Calculated properties

Crystal  Symmetry  System  Method  Remark  Result  expt.
AlN  F-43m  on the lattice of GaN  DFT-PBEsol  -  theoretical band-gap energy 3.14 eV  unstrained AlN (zincblende, F-43m): band gap 5.4 eV (0 K)
CuAu-ordered In₀.₅Ga₀.₅P  -  -  PBE0  -  theoretical min. direct gap 2.416 eV  In0.5Ga0.5P (alloy, F-43m): band gap 1.9 eV (298 K, direct, random alloy (disordered Ga/In))
rhombohedral In₅Ga₂P₄As₃  R3m  +3% biaxial strain in the (11-20) plane  PET-OMat-S (machine-learned potential)  -  average volume per atom 27.3 Å3/atom  -
tetragonal Li₅MoNAs₂  P4/mmm  -  DFT (LDA)  -  E_form -0.60 eV atom⁻¹  -
orthorhombic W₃Re  Immm  +1.6% uniaxial strain along [010]  PET-OMat-S (machine-learned potential)  -  strain energy Es 4.672 meV per atom; uniaxial stress (+ tensile, − compressive) 5.823 GPa  -
orthorhombic RuB₂  Pmmn  +0.8% biaxial strain in the (001) plane  MACE-MPA-0 (machine-learned potential)  -  average volume per atom 9.0 Å3/atom  unstrained RuB2 (Pmmn): volume 8.97 Å³/atom (diffraction)
rhombohedral W₃Ta₄  R3m  -  PET-OMat-S (machine-learned potential)  without LO-TO splitting  highest Γ-point phonon frequency 172 cm^-1  -
Rb3Sr  Pm-3m  -  PBEsol+SOC  -  density of states within about 0.2 eV of the Fermi energy 1.102 states/eV per atom; average Fermi velocity 4.665 10⁵ m/s  -